DFT results

Q: What does r2SCAN meta-GGA give for Ag$_{3}$Sb in Pmmn, #59?
A: The lattice constant a is 4.885 Å, the lattice constant b is 5.989 Å, the lattice constant c is 5.323 Å, the density is 9.498 g/cm³ and the mean distance to the nearest neighbour is 2.954 Å.
Experiment gives Ag3Sb (Pmmn) a = 4.85, b = 5.99, c = 5.24 Å (diffraction, on the paper's own axes). Experiment gives Ag3Sb (dyscrasite, Pmm2) a density of 9.74 g/cm³.

Task: estimate the r2SCAN meta-GGA result for Mg3Cd3S5Se in P3m1.
Answer: lattice constant a 4.127 Å, lattice constant c 20.04 Å, density 3.649 g/cm³ and mean distance to the nearest neighbour 2.499 Å

Q: What does r2SCAN meta-GGA give for Pt$_{2}$InF$_{8}$ in C2/m, #12 (+1% biaxial strain in the (010) plane)?
A: The lattice constant a is 8.528 Å, the lattice constant b is 6.934 Å, the lattice constant c is 5.845 Å, the density is 6.411 g/cm³, the mean distance to the nearest neighbour is 1.982 Å and the shortest distance from Pt to its first shell of neighbours is 1.933 Å.

Task: estimate the r2SCAN meta-GGA result for ScAl in P21/m.
Answer: lattice constant a 3.369 Å, lattice constant b 4.339 Å, lattice constant c 5.770 Å, density 2.962 g/cm³, mean distance to the nearest neighbour 2.792 Å and mean distance from Al to its 9 nearest neighbours 2.898 Å

Q: What does r2SCAN meta-GGA give for BaSi$_{6}$N$_{8}$O in Imm2, #44 (-3.6% biaxial strain in the (001) plane)?
A: The lattice constant a is 7.828 Å, the lattice constant b is 9.366 Å, the lattice constant c is 4.916 Å, the density is 3.998 g/cm³, the mean distance to the nearest neighbour is 1.726 Å and the shortest distance from Ba to its first shell of neighbours is 2.798 Å.
Experimentally, BaSi6N8O (Imm2) has a = 8.105, b = 9.678, c = 4.837 Å (single crystal, single-crystal X-ray diffraction, on the paper's own axes).

Q: What does r2SCAN meta-GGA give for BaIn$_{2}$Ga$_{2}$ in I4/mmm, #139 (at 4 GPa)?
A: The lattice constant a is 4.670 Å, the lattice constant c is 11.06 Å, the density is 6.973 g/cm³, the mean distance to the nearest neighbour is 2.812 Å, the shortest distance from Ba to its first shell of neighbours is 3.527 Å and the longest distance from Ba to its first shell of neighbours is 3.619 Å.

Task: estimate the DFT (PBEsol) result for MgPbSSe in R3m, #160.
Answer: lattice constant a 3.984 Å, lattice constant c 19.99 Å, density 6.210 g/cm³ and mean distance to the nearest neighbour 2.760 Å

Task: estimate the r2SCAN meta-GGA result for Zr$_{3}$InB in Pm$\bar{3}$m, #221.
Answer: lattice constant a 4.657 Å, density 6.564 g/cm³ and mean distance to the nearest neighbour 2.522 Å

Task: estimate the r2SCAN meta-GGA result for AgZnSn in F-43m.
Answer: lattice constant a 6.344 Å, density 7.595 g/cm³ and mean distance to the nearest neighbour 2.747 Å

Q: What does r2SCAN meta-GGA give for In$_{3}$PSb$_{2}$ in Imm2, #44?
A: The lattice constant a is 4.488 Å, the lattice constant b is 13.45 Å, the lattice constant c is 6.314 Å, the density is 5.395 g/cm³ and the mean distance to the nearest neighbour is 2.657 Å.

Q: What does r2SCAN meta-GGA give for NiCu$_{4}$ in I4/m, #87?
A: The lattice constant a is 5.604 Å, the lattice constant c is 3.561 Å, the density is 9.292 g/cm³, the mean distance to the nearest neighbour is 2.500 Å and the mean distance from Cu to its 12 nearest neighbours is 2.511 Å.

Task: estimate the r2SCAN meta-GGA result for Mg$_{2}$CdZn$_{2}$Se$_{5}$ in R3m, #160 (+1% biaxial strain in the (0001) plane).
Answer: lattice constant a 4.186 Å, lattice constant c 50.69 Å, density 4.448 g/cm³, mean distance to the nearest neighbour 2.522 Å, shortest distance from Se to its first shell of neighbours 2.451 Å and longest distance from Se to its first shell of neighbours 2.646 Å

Q: What does HSE06 hybrid DFT give for KCdP in P6$_{3}$/mmc, #194?
A: The lattice constant a is 4.402 Å, the lattice constant c is 10.09 Å, the density is 3.580 g/cm³ and the mean distance to the nearest neighbour is 2.888 Å.

Task: estimate the r2SCAN meta-GGA result for SiGe in P-6m2.
Answer: lattice constant a 3.910 Å, lattice constant c 12.93 Å, density 3.909 g/cm³ and mean distance to the nearest neighbour 2.399 Å

Task: estimate the r2SCAN meta-GGA result for Mg$_{2}$ZnO$_{3}$ in I4/mmm, #139 (at 16 GPa).
Answer: lattice constant a 2.914 Å, lattice constant c 12.35 Å, density 5.131 g/cm³, mean distance to the nearest neighbour 2.046 Å, shortest distance from Mg to its first shell of neighbours 2.041 Å and longest distance from Mg to its first shell of neighbours 2.061 Å

Q: What does r2SCAN meta-GGA give for Ni$_{3}$Rh in Pm$\bar{3}$m, #221?
A: The lattice constant a is 3.588 Å, the density is 10.03 g/cm³, the mean distance to the nearest neighbour is 2.537 Å and the mean distance from Ni to its 12 nearest neighbours is 2.537 Å.

Q: What does r2SCAN meta-GGA give for PdAuSb2 in P-3m1?
A: The lattice constant a is 4.291 Å, the lattice constant c is 5.578 Å, the density is 10.21 g/cm³ and the mean distance to the nearest neighbour is 2.773 Å.

Task: estimate the r2SCAN meta-GGA result for SrAl in Cmcm, #63.
Answer: lattice constant a 4.916 Å, lattice constant b 12.13 Å, lattice constant c 4.552 Å, density 2.805 g/cm³ and mean distance to the nearest neighbour 3.049 Å
When SrAl (phase not stated) is measured, the density is 2.782 g/cm³ (X-ray density).

Q: What does r2SCAN meta-GGA give for VCrNi$_{8}$ in P4/m, #83?
A: The lattice constant a is 5.553 Å, the lattice constant c is 3.447 Å, the density is 8.942 g/cm³, the mean distance to the nearest neighbour is 2.451 Å, the shortest distance from Cr to its first shell of neighbours is 2.447 Å and the longest distance from Cr to its first shell of neighbours is 2.474 Å.

Q: What does DFT (PBEsol) give for Y$_{2}$Ni$_{2}$Sn in Immm, #71?
A: The lattice constant a is 4.218 Å, the lattice constant b is 5.562 Å, the lattice constant c is 8.219 Å, the density is 7.129 g/cm³ and the mean distance to the nearest neighbour is 2.642 Å.

Task: estimate the r2SCAN meta-GGA result for FrCoF6 in R-3 (remark: doubtful: two programs disagree under PBEsol).
Answer: lattice constant a 7.699 Å and lattice constant c 7.929 Å

Q: What does DFT (PBEsol) give for ordered Ge$_{0.1}$Si$_{0.9}$ in I$\bar{4}$, #82?
A: The lattice constant a is 8.626 Å, the lattice constant c is 5.456 Å, the density is 2.662 g/cm³ and the mean distance to the nearest neighbour is 2.357 Å.

Task: estimate the r2SCAN meta-GGA result for TiNbMo$_{2}$ in Pm, #6.
Answer: lattice constant a 2.826 Å, lattice constant b 4.502 Å, lattice constant c 5.228 Å, density 8.476 g/cm³, mean distance to the nearest neighbour 2.689 Å and β of the conventional cell 101.5 °

Q: What does r2SCAN meta-GGA give for anatase HfO2 in I41/amd (+2% uniaxial strain along [001])?
A: The lattice constant a is 3.955 Å, the lattice constant c is 10.68 Å, the density is 8.367 g/cm³, the mean distance to the nearest neighbour is 2.048 Å, the shortest distance from Hf to its first shell of neighbours is 2.048 Å and the longest distance from Hf to its first shell of neighbours is 2.139 Å.
Experiment gives unstrained HfO2 (phase not stated) a density of 10 g/cm³.